Computed values

GaAl2N3 (P3m1) (+1.5% shear strain between [11-20] and [1-100]) was studied in HSE06@PBE, where its calculated lowest direct bandgap equals 4.286 eV. Measurements on GaAl2N3 (alloy, P63mc) find a band gap of 4.87 eV (film, optical transmittance and reflectance).

Within PBE+U, CdCu2Eu2 (P4/mbm) is found to have a unit-cell parameter a of 7.756 angstrom and a unit-cell parameter c of 4.236 angstrom.

ReWSe2Te2 (P-6m2) was studied in PBE+D3(BJ), where its density of electronic states g(E) within roughly 0.2 eV on either side of the Fermi level equals 0.465 states/eV per atom and its spin polarisation near the Fermi level equals 7.05 %.

SnSiGe2 (P3m1) (under biaxial strain of -0.8% in the (0001) plane) was studied in DFT (LDA), where its E_strain equals 1.556 meV/atom and its average in-plane stress (tensile positive) equals -1.264 GPa.